First-principles data

Calculations on VCo2NiSi2 (space group Pmn21, no. 31) (under 2 GPa pressure) with SevenNet-l3i5 (machine-learned potential) yield an atomic volume of 11.6 Å³/atom.
With PBE+U, we obtain for RbCoAlF6 (space group Imma, no. 74) an atomic volume of 14.8 Å³/atom.
Calculations on TaNbO5 (space group P2/m, no. 10) (-0.5% equibiaxial strain in (010)) with PBEsol yield an atomic volume of 12.2 Å³/atom.
With PBE, we obtain for SrCo2O3 (space group Cmmm, no. 65) (+0.8% equibiaxial strain in (010)) an atomic volume of 13.6 Å³/atom.
With rigid-ion Morse (force field), we obtain for clinopyroxene magnesium metagermanate (space group C2/c, no. 15) (+1.2% axial strain in the [001] direction) an atomic volume of 12.0 Å³/atom. Experiment gives unstrained MgGeO3 (C2/c) a volume of 10.88 Å³/atom (293 K, diffraction).
With PBEsol, we obtain for CSi2 (space group Imma) an atomic volume of 12.1 Å³/atom.
Calculations on gallium phosphide (space group R-3m, no. 166) (-0.75% equibiaxial strain in (0001)) with LDA yield an atomic volume of 19.8 Å³/atom. In the lab, unstrained GaP (F-43m) shows a volume of 20.24 Å³/atom (diffraction).
With PBE, we obtain for Ga3AlN2As2 (space group Cm) an atomic volume of 17.1 Å³/atom.